Calculated properties

We ran PET-OMAD-S (machine-learned potential) on Sr2PdCuAs4 in Amm2 and found that its bulk elastic modulus is 71 GPa.
When Pd$_3$Fe in I4/mmm, tetragonal is calculated with DFT (PBEsol), the bulk elastic modulus is 199 GPa. In the lab, Pd3Fe (atomically ordered cubic (Cu3Au type), Pm-3m) shows a bulk modulus of 188 GPa (single crystal, high-pressure single-crystal neutron diffraction).
We ran hybrid DFT (HSE06) on SnSi3Se8 in C2 and found that its bulk elastic modulus is 19 GPa.
When RuNiLaGe$_2$ in F222, orthorhombic is calculated with hybrid DFT (HSE06), the bulk elastic modulus is 124 GPa.
We ran PET-OMAD-S (machine-learned potential) on ZnCu$_2$La$_3$ in P4/mmm, tetragonal and found that its bulk elastic modulus is 58 GPa.
When AgMg$_3$Sr$_4$ in P4/mmm, tetragonal is calculated with PET-OMAD-S (machine-learned potential), the bulk elastic modulus is 22 GPa.
We ran DFT (PBEsol) on HfCs$_2$BrCl$_4$I in I4mm, tetragonal and found that its bulk elastic modulus is 11 GPa.
We ran DFT (PBEsol) on Ba6NO3F2 in C2/m and found that its bulk elastic modulus is 64 GPa.